- tetragonal Sm₂InGe₂ (P4/mbm): r2SCAN volume 23.9 Å³ per atom; vs experiment: volume = 23.23 Å³/atom (120 K, diffraction)
- rhombohedral Al₆WO₁₂ (R3̄): r2SCAN lattice thermal conductivity along a at 300 K by the Boltzmann equation in r2SCAN 6.03 W/(m K), lattice thermal conductivity along b at 300 K by the Boltzmann equation in r2SCAN 6.03 W/(m K), lattice thermal conductivity along c at 300 K by the Boltzmann equation in r2SCAN 7.16 W/(m K), free path beyond which half of the heat is carried at 300 K by the Boltzmann equation in r2SCAN 25.9 nm, mean lattice thermal conductivity with one isotope of each element at 300 K by the Boltzmann equation in r2SCAN 6.42 W/(m K), share of the heat-carrying phonons' scattering that is by four-phonon collisions at 300 K by the Boltzmann equation in r2SCAN 3.3 %
- Sc6AsSe5 (C2/m): r2SCAN with the coupling to phonons Sommerfeld coefficient γ in r2SCAN 19.86 mJ/(mol K²)
- monoclinic Sr₃Mo₂O₇ (C2/c): r2SCAN+U formation energy -2.72 eV per atom
- monoclinic Li₅BiO₅ (C2/m): r2SCAN formation energy -1.77 eV per atom
- fluorite cadmium(II) fluoride: Boltzmann equation in r2SCAN share of the lattice thermal conductivity that is tunnelling between modes at 300 K by the Boltzmann equation in r2SCAN 9.15 %, ratio of the best direction's lattice thermal conductivity to the worst's at 300 K by the Boltzmann equation in r2SCAN 1.00, lattice thermal conductivity in its worst direction at 300 K by the Boltzmann equation in r2SCAN 4.46 W/(m K), mean width of the phonons, as a share of their frequency, at 300 K by the Boltzmann equation in r2SCAN 7.21 %, mean lattice thermal conductivity in r2SCAN at 300 K 4.46 W/(m K); vs experiment: thermal conductivity = 4.3 W/(m K) (300 K)
- Sc4P3Se (Cmmm): r2SCAN magnetic moment 0.00 μB per atom
- hexagonal Mg₂Sn₃O₈ (P6₃mc), (101̄0) surface plane: r2SCAN+U ionization energy 7.09 eV